DFT results

Sr4TiCoO8 in Cmmm, no. 65, external pressure of 8 GPa; DFT (r2SCAN) (remark: doubtful: the run may have ended in a false, metastable or unconverged electronic or spin state); lattice constant a: 5.291 Å; lattice constant b: 12.39 Å; lattice constant c: 5.289 Å; shortest distance from Co to its first shell of neighbours: 1.830 Å; longest distance from Co to its first shell of neighbours: 1.938 Å
Hf2TiRu in P4/mmm, no. 123; DFT (r2SCAN); lattice constant a: 3.224 Å; lattice constant c: 7.027 Å; density: 11.51 g/cm³; mean distance to the nearest neighbour: 2.833 Å; shortest distance from Hf to its first shell of neighbours: 2.786 Å; longest distance from Hf to its first shell of neighbours: 3.224 Å
PdNi5 in C2/m, no. 12, ISPIN = 1; DFT (PBEsol); lattice constant a: 10.67 Å; lattice constant b: 2.546 Å; lattice constant c: 5.048 Å; density: 9.967 g/cm³; mean distance to the nearest neighbour: 2.444 Å
MgSn3O4 in P4mm; rev-vdW-DF2; lattice constant a: 3.870 Å; lattice constant c: 9.576 Å; density: 5.147 g/cm³; mean distance to the nearest neighbour: 2.147 Å
InAl3Sb2As2 in R3m, no. 160, (0001) biaxial strain, ε = -1.5%; hybrid DFT (HSE06); lattice constant a: 4.184 Å; lattice constant c: 42.30 Å; density: 4.578 g/cm³; mean distance to the nearest neighbour: 2.549 Å; shortest distance from Al to its first shell of neighbours: 2.464 Å; longest distance from Al to its first shell of neighbours: 2.665 Å
8H-SiC in P63mc, no. 186, (11-20) biaxial strain, ε = -0.8%; hybrid DFT (HSE06); lattice constant a: 3.056 Å; lattice constant c: 19.93 Å; density: 3.287 g/cm³; mean distance to the nearest neighbour: 1.870 Å; shortest distance from C to its first shell of neighbours: 1.869 Å; longest distance from C to its first shell of neighbours: 1.878 Å [measured: unstrained SiC (8H, P63mc): a = 3.078, c = 20.108 Å; unstrained SiC (phase not stated): density = 3.21 g/cm³ (300 K)]
BaNiCu2 in R3m, no. 160, (0001) biaxial strain, ε = +1%; DFT (r2SCAN); lattice constant a: 4.243 Å; lattice constant c: 16.05 Å; density: 6.431 g/cm³; mean distance to the nearest neighbour: 2.571 Å; shortest distance from Ba to its first shell of neighbours: 2.899 Å; longest distance from Ba to its first shell of neighbours: 2.951 Å
C7H5P in Pc, no. 7; HSE06+D3; lattice constant a: 4.029 Å; lattice constant b: 5.781 Å; lattice constant c: 13.96 Å; density: 1.232 g/cm³; mean distance to the nearest neighbour: 1.163 Å; β of the conventional cell: 95.48 °
C14H14N4O4 in P-1, no. 2, (100) biaxial strain, ε = +4.5%; HSE06+D3; lattice constant a: 4.458 Å; lattice constant b: 9.139 Å; lattice constant c: 9.356 Å; density: 1.425 g/cm³; mean distance to the nearest neighbour: 1.134 Å; shortest distance from N to its first shell of neighbours: 1.246 Å
SrGaSiH in P3m1, no. 156; hybrid DFT (HSE06); lattice constant a: 4.172 Å; lattice constant c: 4.984 Å; density: 4.121 g/cm³ [measured: a = 4.188, c = 5.003 Å (diffraction)]
marcasite RhN2; DFT (r2SCAN); lattice constant a: 4.015 Å; lattice constant b: 4.868 Å; lattice constant c: 2.823 Å; density: 7.878 g/cm³; mean distance to the nearest neighbour: 1.561 Å; shortest distance from N to its first shell of neighbours: 1.303 Å [measured: a = 3.982, b = 4.858, c = 2.834 Å (on the paper's own axes)]
C6H9N3S2 in P21; rVV10; lattice constant a: 6.063 Å; lattice constant b: 7.411 Å; lattice constant c: 10.29 Å; density: 1.346 g/cm³; mean distance to the nearest neighbour: 1.186 Å; β of the conventional cell: 91.85 °
Cu2InMnSe4 in I-42m, no. 121; DFT (PBEsol); lattice constant a: 5.663 Å; lattice constant c: 11.26 Å; density: 5.633 g/cm³; mean distance to the nearest neighbour: 2.418 Å
Ag2ZnSi2 in C2/m; DFT (r2SCAN); lattice constant a: 5.500 Å; lattice constant b: 7.120 Å; lattice constant c: 4.713 Å; density: 6.249 g/cm³; mean distance to the nearest neighbour: 2.473 Å; β of the conventional cell: 103.8 °
Zr3MoRu2Si3 in Amm2, no. 38, uniaxial strain ε = -1.5% along [001]; DFT (r2SCAN); lattice constant a: 3.525 Å; lattice constant b: 11.90 Å; lattice constant c: 6.863 Å; density: 7.565 g/cm³; mean distance to the nearest neighbour: 2.577 Å; shortest distance from Si to its first shell of neighbours: 2.442 Å
CH4P2O in P-421m, no. 113, external pressure of 3 GPa; r2SCAN+D3(BJ); lattice constant a: 6.132 Å; lattice constant c: 5.064 Å; density: 1.639 g/cm³; mean distance to the nearest neighbour: 1.367 Å; mean distance from the P site to its 2 nearest neighbours: 1.401 Å
ordered HgS0.2Te0.8 in Imm2, no. 44; DFT (r2SCAN); lattice constant a: 4.571 Å; lattice constant b: 22.86 Å; lattice constant c: 6.411 Å; density: 7.661 g/cm³; mean distance to the nearest neighbour: 2.727 Å; shortest distance from Hg to its first shell of neighbours: 2.584 Å
Al2B2P3Sb in R3m, no. 160; DFT (r2SCAN); lattice constant a: 3.668 Å; lattice constant c: 36.57 Å; density: 3.393 g/cm³; mean distance to the nearest neighbour: 2.125 Å
W2Ru3Ni in Cm, no. 8, (100) biaxial strain, ε = +2.4%; DFT (r2SCAN); lattice constant a: 8.861 Å; lattice constant b: 2.787 Å; lattice constant c: 7.738 Å; density: 14.10 g/cm³; mean distance to the nearest neighbour: 2.602 Å; shortest distance from Ni to its first shell of neighbours: 2.592 Å
V in Im-3m, no. 229, uniaxial strain ε = +1.5% along [111]; DFT (r2SCAN); lattice constant a: 2.985 Å; density: 6.364 g/cm³; mean distance to the nearest neighbour: 2.572 Å; shortest distance from V to its first shell of neighbours: 2.572 Å; longest distance from V to its first shell of neighbours: 2.622 Å; mean transverse strain: -0.685 % [measured: unstrained V (Im-3m): density = 6120 kg/m³ (323 K); unstrained V (cubic, Im-3m): a = 3.02 Å]
Hg3Zn3Se4Te2 in Cm, no. 8; hybrid DFT (HSE06); lattice constant a: 15.89 Å; lattice constant b: 4.303 Å; lattice constant c: 10.27 Å; density: 6.720 g/cm³; mean distance to the nearest neighbour: 2.561 Å; β of the conventional cell: 105.7 °
Ce2CuAgO2S2 in P21/m, no. 11; DFT (PBEsol); lattice constant a: 7.738 Å; lattice constant b: 3.811 Å; lattice constant c: 8.855 Å; density: 6.992 g/cm³; mean distance to the nearest neighbour: 2.379 Å; β of the conventional cell: 94.81 °
MgCrMn2B4 in Pmmm, no. 47; DFT (r2SCAN); lattice constant a: 2.858 Å; lattice constant b: 2.893 Å; lattice constant c: 8.661 Å; density: 5.320 g/cm³; mean distance to the nearest neighbour: 1.969 Å
Ge2Si9C5 in R3m, no. 160; DFT (r2SCAN); lattice constant a: 3.435 Å; lattice constant c: 68.58 Å; density: 3.257 g/cm³; mean distance to the nearest neighbour: 1.992 Å